Pt, (001) biaxial strain, ε = -1.5% / MEAM (force field) / strain energy per atom: 5.867 meV per atom / ⟨σ_∥⟩ (tension positive): -4.342 GPa
rutile NiF2 (space group P42/mnm), +2% biaxial strain in the (001) plane / GGA-PBEsol (remark: doubtful) / lowest ω_opt(Γ) (< 0 if imaginary): 104.7 cm^-1
SnGe2Se3 (space group P-3m1), +1% biaxial strain in the (0001) plane / GGA-PBE / average volume per atom: 25 Å^3/atom
ordered MoSe1.5S0.5, 2D slab / GGA-PBE (remark: doubtful) / ionisation energy: 5.6 eV
Ni3Ag2CuSn2 (space group Pmm2), (001) biaxial strain, ε = +1% / MACE-MPA-0 (machine-learned potential) (remark: doubtful: it relaxed to a cell whose proportions differ from the given one's by over 8%) / strain energy per atom: 0.216 meV per atom / ⟨σ_∥⟩ (tension positive): 0.206 GPa
ordered In0.5Ga0.5Sb (space group P3m1), under uniaxial strain of +1% in the [11-20] direction / GGA-PBEsol / cell length a: 4.452 angstrom / c: 7.343 angstrom / D_calc: 5.601 g/cm3 / mean nearest-neighbour distance: 2.699 angstrom / shortest Sb–neighbor distance in the first coordination shell: 2.659 angstrom / longest center-to-vertex distance in the Sb coordination polyhedron: 2.824 angstrom
LaRhSi3 (space group I4mm) / GGA-PBEsol / average DOS within approximately ±0.2 eV of the Fermi level: 0.354 states/eV per atom
ordered GaP0.5As0.5 (space group P3m1) / DFT-LDA / calculated E_g: 0.8 eV [expt.: GaP0.5As0.5 (alloy, F-43m): band gap 2.0 eV (300 K)]
InBAs2 (space group R3m) / DFT-LDA / average DOS within approximately ±0.2 eV of the Fermi level: 0.131 states/eV per atom
SrSnTi2O6 (space group P4mm) / GGA-PBEsol (remark: doubtful) / electron effective mass: 0.70 m_0
thiospinel CuCr4FeS8 / BLYP / average DOS within approximately ±0.4 eV of the Fermi level: 0.298 states/eV per atom / DOS spin polarization near E_F: 76.70 % / largest local spin magnetic moment μ_spin: 3.288 Bohr magnetons [expt.: ordered moment 3.06 μB (powder, for Fe, neutron diffraction)]
Ba2ZrSi2O8 (space group P4bm), -1.5% biaxial strain in the (001) plane / GGA-PBE / strain energy per atom: 4.444 meV per atom / ⟨σ_∥⟩ (tension positive): -2.934 GPa
MgY2NiCu (space group Cmmm) / revPBE / E_form: -0.3 eV per atom
ordered LiTa0.5Nb0.5O3 (space group R3) / PET-MAD-S 1.6 (machine-learned potential) / average volume per atom: 11 Å^3/atom
GaBP2 (space group P-4m2), (001) biaxial strain, ε = -3% / PET-MAD-S 1.6 (machine-learned potential) / strain energy per atom: 20.98 meV per atom / ⟨σ_∥⟩ (tension positive): -7.489 GPa
ordered Ba0.5Sr0.5TiO3 (space group R3m) / GGA-PBEsol / lowest ω_opt(Γ) (< 0 if imaginary): 84.19 cm^-1 / average ε_∞: 6.196 / long-wavelength index of refraction (isotropic average): 2.489 / linear birefringence (e-ray index minus o-ray index): -0.049 [expt.: Ba0.5Sr0.5TiO3 (alloy, Pm-3m): electronic permittivity 5.72 (298 K, square of refractive index, film deposited at 40% OMR, refractive index squared); Ba0.5Sr0.5TiO3 (alloy, cubic perovskite, Pm-3m): refractive index 2.19 (at 850 nm, 298 K, average over 800-900 nm, polycrystalline PLD film on quartz, transmittance)]
LiCu2H6 (space group P321) / PET-OMat-S (machine-learned potential) / lowest ω_opt(Γ) (< 0 if imaginary): 95.29 cm^-1
rock-salt LaS (space group Fm-3m) / DFT-LDA / bulk elastic modulus: 96 GPa [expt.: bulk modulus 89 GPa]
Zr4Ti3N7 (space group C2/m) / DFT-LDA / average DOS within approximately ±0.4 eV of the Fermi level: 0.365 states/eV per atom
TiTa2V5C4 (space group P3m1) / GGA-PBEsol / calculated E_g: 0.0 eV
Sn3CdO4 (space group C2/m) / GLLB-SC / electron effective mass: 0.78 m_0
ordered MgZr0.5Ti0.5O3 (space group P4/mmm) / GGA-PBEsol / average volume per atom: 12 Å^3/atom
rutile GeO2 (space group P42/mnm) / GGA-PBE (remark: doubtful) / total-energy difference E − E_C2221: -60.97 meV per atom
HfO2 (space group P42/nmc) / GGA-PBEsol / average volume per atom: 11 Å^3/atom [expt.: HfO2 (P21/c): volume 11.53 Å³/atom (diffraction)]
ordered Ga0.5Al0.5As0.25P0.75 (space group Fmm2), +2% uniaxial deformation along [010], cell otherwise fixed / GGA-PBE / mean nearest-neighbour distance: 2.407 angstrom / shortest Ga–neighbor distance in the first coordination shell: 2.397 angstrom / longest center-to-vertex distance in the Ga coordination polyhedron: 2.475 angstrom
Mg3P2 (space group Pn-3m) / DFT-LDA / calculated E_g: 1.0 eV [expt.: Mg3P2 (Ia-3): band gap 1.6 eV (approximate value)]
1:2 ordered perovskite Ba3CaTa2O9 / HSE06@PBE / calculated E_g: 5.1 eV
Nb6SiAs (space group Pm-3), on the lattice of V6SiAs / revPBE / average DOS within approximately ±0.2 eV of the Fermi level: 0.804 states/eV per atom
ordered W0.75Mo0.25 (space group R-3m) / GGA-PBEsol / average DOS within approximately ±0.2 eV of the Fermi level: 0.489 states/eV per atom / mean Fermi velocity ⟨v_F⟩: 7.859 10⁵ m/s / Drude plasma energy ħω_p averaged over directions: 7.775 eV / basal-plane Drude plasma energy ħω_p: 7.730 eV / ħω_p,c: 7.864 eV / directionally averaged resistivity–mean free path product: 7.736 10⁻¹⁶ Ω m²
YBa2Cu3O7 (space group Pmmm) / GGA-PBEsol (remark: doubtful) / average DOS within approximately ±0.4 eV of the Fermi level: 0.384 states/eV per atom
Au3La (space group P4/mmm) / GGA-PBE / average volume per atom: 23 Å^3/atom
Ti2SnMoS8 (space group C2/m), [010], [100] shear strain component = +3.6% / PBE+SOC / average DOS within approximately ±0.4 eV of the Fermi level: 0.406 states/eV per atom